DFT results

Calculations on murashkoite (FeP) with PBE yield a max. atomic spin moment ms of 0.610 μB. In experiments on it, the ordered moment is 0.4 μB (for Fe, roughly, by neutron diffraction).
Calculations on Bi2 S3 Sb1 in P3̄m1, No. 164 (at 2 GPa) with PBE yield a volume per atom of 24.2 A^3/atom.
Calculations on Fe1 Sb1 V1 in F4̄3m, No. 216 (at the lattice parameters of NbFeSb) with PET-OMat-S (machine-learned potential) yield a longitudinal wave velocity of the polycrystalline aggregate of 4.679 km/s, a polycrystalline shear wave velocity of 2.448 km/s and a θD from the mean sound velocity of 313.1 K.
With PBE, we obtain for Cr1 N3 V2 in Immm, No. 71 (remark: doubtful) a density of states within about 0.2 eV of the Fermi energy of 0.721 states/eV per atom, a near-EF spin polarization of -38.49 % and a max. atomic spin moment ms of 2.110 μB.
Calculations on Si2 Zr1 in Fddd, No. 70 (ε_biax = +3% in the (001) plane, all other strains zero) with PBEsol yield a nearest-neighbor distance averaged over all atoms of 2.669 angstrom, a min. Zr–1NN distance of 2.722 angstrom and a first-shell Zr bond distance (max.) of 3.054 angstrom.
With r2SCAN, we obtain for Ga2 Ge2 Te5 in Cm, No. 8 a density of states within about 0.2 eV of the Fermi energy of 0.266 states/eV per atom.
Calculations on YScN2 in P4/mmm with PBE+D2 yield a ΔEf of -1.84 eV per atom.
Calculations on SnSrTa2O6 in P4/mmm with r2SCAN yield a density of 8.387 g/cm³, a nearest-neighbor distance averaged over all atoms of 2.178 angstrom, a lattice constant a of 4.029 angstrom, a lattice constant c of 8.102 angstrom and an average distance from the Sn site to its 12 nearest neighbors of 2.896 angstrom.
Calculations on Pb6 S1 Se2 Te3 in C2, No. 5 with PBE yield a ΔEf of -0.46 eV per atom.
Calculations on B4 Co2 Ni1 Pt1 in Pm, No. 6 (biaxial ε∥ = -0.5%, (100) plane) with r2SCAN yield a lattice constant a of 3.976 angstrom, a lattice parameter b of 3.034 angstrom, a lattice constant c of 5.621 angstrom, a density of 10.17 g/cm³, a nearest-neighbor distance averaged over all atoms of 1.962 angstrom and a min. Ni–1NN distance of 2.085 angstrom.
Calculations on Au1 Ge1 Li2 in F4̄3m, No. 216 with PBE yield a lattice constant a of 6.254 angstrom, a density of 7.696 g/cm³, a nearest-neighbor distance averaged over all atoms of 2.708 angstrom, a min. Ge–1NN distance of 2.708 angstrom and a first-shell Ge bond distance (max.) of 2.708 angstrom. When Au1 Ge1 Li2 (F-43m) is measured, a = 6.17 Å (diffraction).
Calculations on Al4GaN5 in R3m (-0.8% biaxial strain in the (0001) plane) with PET-MAD-S 1.6 (machine-learned potential) yield an elastic strain energy of 2.253 meV atom⁻¹ and a direction-averaged in-plane stress σip (positive for tension) of -4.177 GPa.
With GFN1-xTB (tight binding), we obtain for SnSi3C4 in Amm2 (+1.5% uniaxial strain along [001]) an elastic strain energy of 1.732 meV atom⁻¹ and an axial stress under uniaxial loading (tensile positive) of 3.204 GPa.
With LDA, we obtain for rutile SnO₂ in P4₂/mnm, No. 136 a volume per atom of 12.2 A^3/atom. When it is measured, the volume is 11.91 Å³/atom (diffraction).
Calculations on alpha-CaF₂ (+1% axial strain along [001] at fixed cross-section) with GW (G0W0@PBE) yield a computed Eg (direct) of 10.63 eV. When unstrained CaF2 (Fm-3m) is measured, the smallest direct gap is 12.1 eV (far-UV reflectance).
With optB88-vdW, we obtain for Au1 Bi1 O2 in P4mm, No. 99 (at the lattice parameters of AgBiO₂) a Fermi-surface average of vF of 2.253 10⁵ m/s.
Calculations on Ba4 O6 Pd1 in R3̄c, No. 167 (biaxial ε∥ = +0.8%, (101̄0) plane) with LAK yield a computed Eg (direct) of 1.641 eV.
Calculations on ordered Si₀.₁₂₅Ge₀.₈₇₅ in P4̄3m, No. 215 (ε_biax = +1.6% in the (111) plane, all other strains zero) with Tersoff (force field) yield a lowest zone-center optical phonon frequency (negative if imaginary) of 155.3 cm-1.
With MACE-MPA-0 (machine-learned potential), we obtain for B1 In1 Zr2 in P6₃/mmc, No. 194 (under +4.5% shear between [112̄0] and [11̄00]) an elastic strain energy of 4.230 meV atom⁻¹ and a stress in shear of 1.578 GPa.
Calculations on MnSeO4 in Ama2 with rev-vdW-DF2 yield a ΔEf of -1.12 eV per atom.
Calculations on Al3 Co2 Fe1 Ni2 in I4mm, No. 107 with PBEsol yield a net magnetic moment μ of 0.62 μB per atom.
With HSE06@PBE, we obtain for ordered InTe₀.₅Se₀.₅ in Cm, No. 8 (-2.4% [100] uniaxial strain) a computed Eg (direct) of 0.872 eV.
With PBE0, we obtain for Cs1 H3 Mn1 in Pm3̄m, No. 221 a net magnetic moment μ of 0.00 μB per atom.
Calculations on Mn3 Sn2 V3 in P6̄m2, No. 187 with PBEsol yield a computed band gap of 0.00 eV.
Calculations on ordered Cd₀.₅Hg₀.₅Se in P4̄m2, No. 115 (at 3 GPa) with B3LYP yield a computed band gap of 1.12 eV.
Calculations on Cd1 Mg1 O4 Zn2 in P4̄2m, No. 111 with PBEsol yield an average electron effective mass of 0.16 m₀.
Calculations on MgZnTe2 in P3m1 with PBEsol yield a lowest zone-center optical phonon frequency (negative if imaginary) of 35.06 cm-1.
Calculations on Sc2Ni2Sn in P4/mbm with PBE yield a density of 6.285 g/cm³, a nearest-neighbor distance averaged over all atoms of 2.630 angstrom, a lattice constant a of 7.115 angstrom, a lattice constant c of 3.403 angstrom and an average distance from the Sc site to its 6 nearest neighbors of 2.705 angstrom. Experiment gives it a = 7.093, c = 3.38 Å (diffraction).
Calculations on Ge1 Hf1 N8 Si4 in Pm, No. 6 with PBE yield an average distance from the Hf site to its 4 nearest neighbors of 2.000 angstrom.
With PBEsol, we obtain for InAlN2 in Cm a volume per atom of 12.8 A^3/atom.
Calculations on NbHf3O8 in P2/m (+2% uniaxial strain along [010]) with MACE-MPA-0 (machine-learned potential) yield an elastic strain energy of 4.104 meV atom⁻¹ and an axial stress under uniaxial loading (tensile positive) of 5.207 GPa.
With PET-MAD-S 1.6 (machine-learned potential), we obtain for Hf1 N1 in P6₃/mmc, No. 194 (biaxial ε∥ = -1.5%, (0001) plane) an elastic strain energy of 8.841 meV atom⁻¹ and a direction-averaged in-plane stress σip (positive for tension) of -8.607 GPa.